PET-MAD, harmonic, on a structure that the potential relaxed and DFT didn't run on zinc blende boron arsenide (remark: without LO-TO splitting) finished: top zone-centre optical mode = 676 cm-1 [experiment: highest zone-centre phonon 697.7 cm⁻¹ (zinc blende, single crystal, Raman spectroscopy)]
DFT (PBEsol) run on delafossite copper indium oxide (remark: without LO-TO splitting) finished: top zone-centre optical mode = 655 cm-1 [experiment: highest zone-centre phonon 678 cm⁻¹ (3-layer polytype, powder, Raman)]